Q: What does DFT (LDA) give for the (010) surface of YAl3N4 (Cm)?
A: The ionization energy is 4.4 eV.

Q: What does r2SCAN+rVV10 give for the Ca5Si2N6 (11-2) surface (#15)?
A: The ionization energy is 3.2 eV.

Task: estimate the DFT-r2SCAN result for the t-zirconia (101) surface.
Answer: ionization energy 7.3 eV

Task: estimate the DFT-r2SCAN result for the Ba2CoWO6 (111) surface (#225).
Answer: ionization energy 3.5 eV

Q: What does r2SCAN+rVV10 give for the Sb2AsSe2 (20-1) surface (#12)?
A: The ionization energy is 4.4 eV.

Q: What does DFT-r2SCAN give for the ordered ZnTe0.25Se0.5S0.25 (102) surface (#121)?
A: The ionization energy is 5.9 eV.

Q: What does DFT-r2SCAN give for the Cu3PSe2S2 (110) surface (#31)?
A: The ionization energy is 4.9 eV.

Q: What does r2SCAN+rVV10 give for the triclinic bismuth tantalate (010) surface?
A: The ionization energy is 5.8 eV.

Task: estimate the DFT-r2SCAN result for the NaCu2NbS4 (010) surface (#40).
Answer: ionization energy 5.2 eV

Q: What does DFT-r2SCAN give for the (10-14) surface of LiBiS2 (R-3m)?
A: The ionization energy is 5.0 eV.

Q: What does DFT-r2SCAN give for the layered perovskite NaLaTiO4 (001) surface?
A: The ionization energy is 5.2 eV.

Task: estimate the DFT-r2SCAN result for the (111) surface of Ca6Sn2NF (Fm-3m).
Answer: ionization energy 3.4 eV

Q: What does r2SCAN+D4 give for the (0001) surface of Y2Bi2As2Se3 (P-3m1)?
A: The ionization energy is 6.2 eV.

Measurements on SrTiO3 (cubic perovskite, Pm-3m) find an ionisation energy of 7.5 eV ((001) face, photoelectron spectroscopy).
Task: estimate the DFT-r2SCAN result for the (110) surface of cubic SrTiO3 (Pm-3m).
Answer: ionization energy 6.3 eV

Q: What does r2SCAN+rVV10 give for the (10-10) surface of MgCoOS (P63mc)?
A: The ionization energy is 5.2 eV.

Q: What does DFT-r2SCAN give for the (010) surface of Ba2NbN3 (C2/c)?
A: The ionization energy is 2.2 eV.

Q: What does DFT-r2SCAN give for the PbTi3O7 (100) surface (#11)?
A: The ionization energy is 5.7 eV.

Q: What does DFT-r2SCAN give for the (11-20) surface of Zn4Se3S (R3m)?
A: The ionization energy is 6.0 eV.

Task: estimate the r2SCAN+rVV10 result for the Ag2HgSiSe4 (010) surface (#7).
Answer: ionization energy 5.7 eV

Q: What does r2SCAN+rVV10 give for the KYTe2 (10-14) surface (#166)?
A: The ionization energy is 4.8 eV.

Q: What does r2SCAN+rVV10 give for the AgIn3As2Se2 (001) surface (#115)?
A: The ionization energy is 5.8 eV.

Q: What does DFT-r2SCAN give for the Li2Ba2HfS5 (10-1) surface (#12)?
A: The ionization energy is 4.9 eV.

Task: estimate the DFT-r2SCAN result for the Ca2WO5 (21-1) surface (#14).
Answer: ionization energy 6.4 eV

Q: What does DFT-r2SCAN give for the K2SnTe3 (110) surface (#2)?
A: The ionization energy is 4.9 eV.